DFT results

| formula | space group | case | measured | theory | remark | ω_max(Γ) [1/cm] |
|---|---|---|---|---|---|---|
| CdInAsS | #160 | - | - | HSE06 hybrid DFT | without LO-TO splitting | 275 |
| LuAlTa2O8 | #10 | - | - | PET-OMAD-S (machine-learned potential) | without LO-TO splitting | 803 |
| KAlSi | #187 | - | - | GAM | without LO-TO splitting | 446 |
| BaAg2SiTe3Se | #8 | - | - | GGA-PBEsol | without LO-TO splitting | 390 |
| TaTi3C2N2 | #139 | - | - | PET-OMAD-S (machine-learned potential) | without LO-TO splitting | 701 |
| InAl3P3Sb | Amm2 | on the lattice of GaAl3P3Sb | - | r2SCAN meta-GGA | without LO-TO splitting | 427 |
| cubic indium(III) nitride | - | +0.8% biaxial strain in the (001) plane | InN (F-43m): highest zone-centre phonon = 457 cm⁻¹ (film, Raman scattering) | GGA-PBEsol | without LO-TO splitting | 451 |
| Sr3Ag2Sn2P4 | #164 | - | - | PET-OMat-S (machine-learned potential) | without LO-TO splitting | 259 |
| Ag2CuAsTe4 | #82 | - | - | r2SCAN meta-GGA | without LO-TO splitting | 195 |
| Zr3BC3 | P4/mmm | - | - | GGA-PBEsol | without LO-TO splitting | 1268 |
| BaIr2BAs | #107 | - | - | PET-OMat-S (machine-learned potential) | without LO-TO splitting | 499 |
| spinel nickel orthogermanate | - | -2% biaxial strain in the (001) plane | - | rigid-ion Morse (force field) | without LO-TO splitting | 914 |